[the study of a defect (r²SCAN, against HSE06's band edges, with one trapped carrier's self-interaction removed)] ordered PbZr0.6Ti0.4O3 (Cm, #8), aluminum-for-titanium substitution: defect's formation energy in mid-gap, under the growth that favours it = -0.01 eV
[r²SCAN+rVV10] La4Pt3Te (Cmcm, #63): formation energy = -1.3 eV/atom
[r²SCAN+rVV10] CsSb2O4(PO4) (C2/m, #12): bulk modulus = 83 GPa
[r²SCAN+rVV10] Ge4SiSe6 (P1, #1), no spin: formation energy = -0.2 eV/atom
[r²SCANh] ordered Ga0.0625Al1.9375CSe0.5S0.5 (P1, #1): formation energy = -0.6 eV/atom
[r²SCAN+rVV10] DyRhBi (P-62m, #189): volume = 22 Å³/atom
[PBE0] Ba4CaCuSi8B4O28 (Fmm2, #42): volume = 13 Å³/atom
[HSE06] Li2BaMg(PO4)2 (P-3, #147): calculated band gap = 7.9 eV
[r2SCAN] Fe3Co3Si2 (R3m, #160): net magnetic moment = 1.4 μB/atom; vs experiment: Fe1.5Co1.5Si (alloy, Fm-3m): saturation moment per atom 1.405 μB (1.8 K, SQUID magnetometry)
[r²SCAN+rVV10, without spin-orbit coupling, over all directions] Cu2BeSnTe4 (I-4): mean electron effective mass = 0.22 m_e
[r²SCAN0] TcSi7O16 (P1): calculated band gap = 4.2 eV
[HSE06] kesterite-type Cu2ZnSiTe4: calculated band gap = 1.4 eV; vs experiment: Cu2ZnSiTe4 (tetragonal, I-42m): band gap 1.47 eV